| formula | space group | system | functional | remark | result | measured |
|---|---|---|---|---|---|---|
| In₂PAs | P4̄m2 | - | GGA-PBE | without LO-TO splitting | highest zone-center phonon 277 cm-1 | - |
| wurtzite InSb | P6₃mc | +2% (0001) biaxial strain, out-of-plane dimension fixed | GGA-PBEsol | without LO-TO splitting | highest zone-center phonon 165 cm-1 | unstrained InSb (zinc blende, F-43m): highest zone-centre phonon = 180 cm⁻¹ (Raman spectroscopy) |
| Au₂ZnSnS₄ | I4̄2m | - | HSE | - | computed smallest direct gap 0.280 eV | - |
| Cu₂InAlO₄ | P6̄m2 | - | GGA-PBEsol | doubtful: the differences between the cells may be largely numerical noise or rounding | hole mass (harmonic mean over directions) 1.409 m_e | - |